DFT results

Compound & Symmetry & System & Theory & Remark & Result & measured \\
\hline
zincblende zinc monoselenide & - & (111) plane strained biaxially by -1% & PET-OMat-S (machine-learned potential) & - & volume 23.3 Å³/atom & unstrained ZnSe (F-43m): volume 22.55 Å³/atom (diffraction) \\
hcp zinc metal & P6$_3$/mmc, hexagonal & (11-20) plane strained biaxially by +1.5% & r²SCAN & - & density of states within about 0.2 eV of the Fermi level 0.190 states/eV per atom; mean Fermi velocity 15.02 10⁵ m/s; Drude plasma energy (mean over directions) 9.062 eV; resistivity times mean free path, ρλ (mean over directions) 9.659 10⁻¹⁶ Ω m²; energy relative to the unstrained cell 3.600 meV/atom; mean in-plane stress, positive in tension 2.719 GPa & unstrained Zn (P63/mmc): plasma energy 10.01 eV \\
zincblende indium monoarsenide & F-43m, cubic & - & PET-OMAD-S (machine-learned potential) & - & longitudinal speed of sound in a polycrystal 4.003 km/s; transverse speed of sound in a polycrystal 2.173 km/s; elastic Debye temperature 236.9 K & longitudinal speed of sound 4.35 km/s, transverse speed of sound 2.35 km/s, Debye temperature 249 K (bulk value) \\
C15 ZrW$_2$ & - & (110) plane strained biaxially by +1% & r²SCAN & - & density of states within about 0.2 eV of the Fermi level 0.418 states/eV per atom; energy relative to the unstrained cell 4.097 meV/atom; mean in-plane stress, positive in tension 3.553 GPa & - \\
InAlN$_2$ & R-3m, rhombohedral & - & DFT-LDA & - & calculated band gap 1.84 eV & Al0.5In0.5N (alloy, wurtzite, P63mc): optical gap 2.56 eV (film, sputtered on sapphire, degenerate n-type 10^20-10^21 cm-3, Burstein-Moss shifted) \\
Tl$_3$TaO$_4$ & I-43m, cubic & - & r²SCAN & - & volume 20.2 Å³/atom & - \\
rocksalt rubidium hydride & Fm-3m, cubic & - & r²SCAN & - & volume 26.7 Å³/atom & volume 27.50 Å³/atom (diffraction) \\
delafossite ScCuO$_2$ & R-3m, rhombohedral & - & PBE0 & - & calculated smallest direct gap 4.386 eV & optical gap 3.88 eV (3-layer polytype, powder, UV-vis absorption spectra) \\
HfCl2 & Fm-3m & - & GGA-PBEsol & - & density 7.168 g/cm³; mean distance to the nearest neighbour 2.657 Å; lattice constant a 6.137 Å; mean distance from the Cl site to its 6 nearest neighbours 2.794 Å & - \\
Sc$_2$InN$_3$ & I4/mmm, tetragonal & - & GGA-PBEsol & - & lowest optical phonon at the zone centre (negative if imaginary) 133.3 cm⁻¹; mean lattice thermal conductivity at 300 K 16.02 W/(m K); lattice thermal conductivity across the c axis at 300 K 18.32 W/(m K); mean lattice thermal conductivity at 300 K with a single isotope of each element 16.04 W/(m K) & - \\
ScAlN$_2$ & P3m1, trigonal & - & PET-OMat-S (machine-learned potential) & - & volume 12.6 Å³/atom & - \\
tantalum(II) oxide (TaO) & Pm-3m, cubic & - & GGA-PBEsol & - & density 13.30 g/cm³; mean distance to the nearest neighbour 2.097 Å; lattice constant a 4.194 Å; mean distance from the Ta site to its 4 nearest neighbours 2.097 Å & - \\
columbium (Nb) & Im-3m, cubic & - & rSCAN & - & calculated band gap 0.00 eV & band gap 0 eV (a metal, no gap) \\
half-Heusler lithium zinc nitride & - & (111) plane strained biaxially by +3% & GW (G0W0 from PBEsol) & doubtful: a single step from semilocal orbitals may not be sound here & calculated band gap 1.08 eV & unstrained LiZnN (F-43m): band gap 1.91 eV (at an unstated temperature) \\
O3-NaScO$_2$ & R-3m, rhombohedral & (0001) plane strained biaxially by -1% & GGA-PBEsol & doubtful & lattice thermal conductivity along the c axis at 300 K 6.706 W/(m K) & - \\
Pt$_2$GeSi & P4mm, tetragonal & - & MACE-MPA-0 (machine-learned potential) & - & lowest optical phonon at the zone centre (negative if imaginary) 75.05 cm⁻¹ & - \\
VNb2CN2 & P-6m2 & - & GGA-PBE & - & volume 10.4 Å³/atom & - \\
β-cristobalite SiO2 & I-42d & -1.5% biaxial strain in the (110) plane & r²SCAN & - & lattice constant a 4.931 Å; lattice constant c 7.215 Å; density 2.275 g/cm³; mean distance to the nearest neighbour 1.612 Å; shortest distance from O to its first shell of neighbours 1.612 Å; longest distance from O to its first shell of neighbours 1.612 Å & unstrained SiO2 (amorphous, fused quartz glass): density 2.2 g/cm³ (293 K); unstrained SiO2 (β-cristobalite, I-42d): a = 5.07, c = 7.17 Å \\
Si$_3$C$_5$ & P-43m, cubic & - & DFT-LDA & - & volume 8.9 Å³/atom & - \\
otavite (cadmium(II) carbonate) & - & -0.75% [0001] uniaxial strain & GGA-PBEsol & - & volume 11.4 Å³/atom & unstrained CdCO3 (R-3c): volume 11.39 Å³/atom (diffraction) \\
TaNbN2 & P-6m2 & - & AM05 & - & volume 10.6 Å³/atom & - \\
Ti & P6/mmm & - & r²SCAN & - & density of states within about 0.2 eV of the Fermi level 0.801 states/eV per atom; mean Fermi velocity 2.260 10⁵ m/s; Drude plasma energy (mean over directions) 2.778 eV; Drude plasma energy (in the basal plane) 2.724 eV; Drude plasma energy (along c) 2.883 eV; resistivity times mean free path, ρλ (mean over directions) 18.88 10⁻¹⁶ Ω m² & Ti (P63/mmc): plasma energy 2.52 eV (Drude fit by eye to infrared optical constants) \\
Hf$_2$Ge & I4/mcm, tetragonal & (001) plane strained biaxially by +2.4% & r²SCAN & doubtful: the k-mesh, or the interpolation on it, may be too coarse & density of states within about 0.2 eV of the Fermi level 0.286 states/eV per atom & - \\
CdHgS$_2$ & R3m, rhombohedral & - & GGA-PBEsol & - & bulk modulus 61 GPa & - \\
Ta$_3$Al$_5$ & P4/mmm, tetragonal & - & PET-OMat-S (machine-learned potential) & - & formation energy -0.21 eV/atom & - \\
TaWGe$_4$ & P4/mmm, tetragonal & - & GGA-PBE & - & formation energy -0.06 eV/atom & - \\
3C-SiC & F-43m & at 10 GPa & PW91 & - & calculated smallest direct gap 4.799 eV & SiC (cubic, F-43m) at ambient pressure: smallest direct gap 6.0 eV (300 K) \\
ε-titanium(II) hydride & - & - & DFT-LDA & - & volume 6.8 Å³/atom & volume 7.25 Å³/atom (diffraction) \\
HfWC & P3m1, trigonal & - & PET-MAD-S 1.6 (machine-learned potential) & - & volume 13.8 Å³/atom & - \\
AuIn2Sn & P-6m2 & on the lattice of AuAg2Sn & r2SCAN+SOC & - & density of states within about 0.2 eV of the Fermi level 0.346 states/eV per atom & - \\
NiCuRu & P3m1, trigonal & - & DFT-LDA & - & formation energy 0.19 eV/atom & - \\
B2 MgAg & Pm-3m & +4.5% biaxial strain in the (001) plane & DFT-LDA & doubtful: the k-mesh, or the interpolation on it, may be too coarse & lowest optical phonon at the zone centre (negative if imaginary) 197.7 cm⁻¹ & - \\